| crystal | space group | case | theory | remark | calculated band-gap energy [eV] | experiment |
|---|---|---|---|---|---|---|
| SrHfO3 | Imma | - | LDA (VWN) | - | 3.93 | SrHfO3 (cubic perovskite, Pm-3m): band gap 6.1 eV |
| monoclinic CdSnGe2O7 | C2, no. 5 | -2.4% isotropic strain within the (001) plane | DFT (LDA) | - | 1.84 | - |
| ordered MoS0.5Se1.5 | - | ultrathin sheet | DFT-PBE | - | 1.60 | - |
| MgO | - | -0.8% isotropic strain within the (001) plane | GW (G0W0 from LDA) | - | 7.30 | unstrained MgO (rock-salt, Fm-3m): band gap 7.8 eV (approximate) |
| TiTa | Cmmm | -1.2% uniaxial strain along [100] | DFT-PBEsol | - | 0.00 | - |
| rock salt SiC | Fm-3m, no. 225 | +2% isotropic strain within the (001) plane | WC | - | 0.00 | unstrained SiC (6H): band gap 3.0 eV (approximate value) |
| In3GaO6 | R3 | - | revTPSS | - | 1.21 | - |
| monoclinic GeC5Si2 | Cm, no. 8 | uniaxial strain ε = -1% along [100] | DFT (LDA) | - | 1.25 | - |
| rhombohedral ErYAg6 | R-3m, no. 166 | - | DFT-PBE | - | 0.00 | - |
| orthorhombic ordered In0.5Ga0.5As | Amm2, no. 38 | - | r2SCAN+rVV10 | - | 0.39 | In0.5Ga0.5As (alloy, F-43m): band gap 0.72 eV (polycrystal, 300 K, direct, n = 5e16 to 2.5e18 cm-3, photoconductivity) |
| SrCaCr2O5 | Pmmm | - | HSEsol | not the ground state | 0.00 | - |
| β-InSe | - | - | PBE0 | - | 1.69 | band gap 1.34 eV (12 K, photoluminescence) |